DFT results

MACE-MPA-0 (machine-learned potential) gives BaCuFeLuO$_{5}$ (space group P4mm) (remark: not the ground state) a volume of 13.5 Å³ per atom. When it is measured, the volume is 12.58 Å³/atom (diffraction).
DFT (PBEsol) predicts that IrMgSc$_{2}$ (space group P4/mmm) has a volume of 19.9 Å³ per atom.